Simulation summary

| Compound | Space group | System | experimental value | Method | Result |
|---|---|---|---|---|---|
| ZrTi3Si4 | Pm | -3.6% uniaxial strain along [100] | - | PBE+D2 | N(E) within ~0.2 eV of E_F 0.281 states/eV per atom |
| indium aluminum gallium telluride (In2AlGaTe6) | P1 | - | - | DFT-PBEsol | orientationally averaged effective hole mass (harmonic average) 0.298 m_0 |
| hexagonal NbB2 | - | - | formation enthalpy -251.2 kJ/mol (298 K) | DFT-PBEsol | E_form -0.79 eV/atom |
| Fe4SnSi3 | R3 | - | - | MACE-MPA-0 (machine-learned potential) | polycrystalline shear modulus in the Voigt-Reuss-Hill approximation 83.71 GPa; Young's modulus (Voigt–Reuss–Hill average) 212.1 GPa; elastic constant C11 270.0 GPa; elastic constant C12 99.80 GPa; elastic constant C13 92.78 GPa; elastic constant C33 255.8 GPa |
| PbHgS2 | P3m1 | - | - | DFT-PBE | theoretical minimum direct band gap 0.798 eV |
| yttrium molybdenum selenide (YMoSe3) | P3m1 | ε_biax = +2.4% in the (0001) plane | - | DFT-PBE | magnetization M 0.36 μB per atom |
| sodium copper hafnium selenide (NaCuHfSe3) | Pnma | uniaxial [001] strain of +1.2% | unstrained NaCuHfSe3 (P21/m): band gap 1.3 eV (powder, diffuse reflectance) | optB88-vdW | theoretical band gap E_g 0.44 eV |
| ordered CdS0.5Se0.5 | P3m1 | - | - | DFT-PBEsol | mean atomic volume 26.5 Å^3/atom |